First-principles data

Sr₂CuO₃ (strontium copper oxide) (space group Immm), (010) plane strained biaxially by -2% by DFT-PBEsol (remark: without LO-TO splitting) → highest optical phonon frequency at Γ 530 1/cm
KBaSb (potassium barium antimonide) (space group P6₃/mmc) by PET-OMAD-S (machine-learned potential) (remark: without LO-TO splitting) → highest optical phonon frequency at Γ 131 1/cm
Cr₄N (chromium nitride) (space group Cmmm) by DFT-PBEsol (remark: doubtful: it relaxed to a cell whose proportions differ from the given one's by over 8%; without LO-TO splitting) → highest optical phonon frequency at Γ 659 1/cm
RuPdNi2 (space group P4/mmm), on the lattice of MnPdNi2 by DFT-HSE06 (remark: doubtful: it relaxed to a cell whose proportions differ from the given one's by over 8%; without LO-TO splitting) → highest optical phonon frequency at Γ 256 1/cm
hexagonal perovskite Ba₅Ta₄O₁₅, uniaxial strain ∥ [1-100]: +1.6%, transverse dimensions constant by DFT-PBEsol (remark: without LO-TO splitting) → highest optical phonon frequency at Γ 840 1/cm
full-Heusler NbFe2Al (space group Fm-3m), -2% biaxial strain in the (110) plane by DFT-r2SCAN (remark: without LO-TO splitting) → highest optical phonon frequency at Γ 375 1/cm
BaB₂C₂ (space group I4/mcm) by DFT-PBEsol (remark: without LO-TO splitting) → highest optical phonon frequency at Γ 1228 1/cm
VMo (space group P4/nmm) by DFT-HSE06 (remark: without LO-TO splitting) → highest optical phonon frequency at Γ 337 1/cm
La-Sc-Pt-Zn compound LaScPt₂Zn (space group I-4m2) by DFT-HSE06 (remark: without LO-TO splitting) → highest optical phonon frequency at Γ 237 1/cm
rock-salt InN (space group Fm-3m) by MACE-MPA-0 (machine-learned potential) (remark: without LO-TO splitting) → highest optical phonon frequency at Γ 212 1/cm [experiment: InN (F-43m): highest zone-centre phonon 457 cm⁻¹ (film, Raman scattering)]
Sr₂MgO₂ClBr (space group I4mm) by MACE-MPA-0 (machine-learned potential) (remark: without LO-TO splitting) → highest optical phonon frequency at Γ 530 1/cm
Rb4KH5 (space group R-3m) by DFT-r2SCAN (remark: without LO-TO splitting) → highest optical phonon frequency at Γ 756 1/cm
Zr-Pd-Pt compound Zr₄PdPt (space group P4/mmm) by DFT-r2SCAN (remark: without LO-TO splitting) → highest optical phonon frequency at Γ 230 1/cm
RbLiCdS₂ (rubidium lithium cadmium sulfide) (space group I-4m2) by PET-MAD-S 1.6+D3(BJ) (machine-learned potential) (remark: without LO-TO splitting) → highest optical phonon frequency at Γ 342 1/cm
Cs₆OTe₂ (space group Fm-3m) by SevenNet-l3i5 (machine-learned potential) (remark: without LO-TO splitting) → highest optical phonon frequency at Γ 190 1/cm
HgZn₂S₃ (mercury zinc sulfide) (space group R3m) by MACE-MPA-0 (machine-learned potential) (remark: without LO-TO splitting) → highest optical phonon frequency at Γ 309 1/cm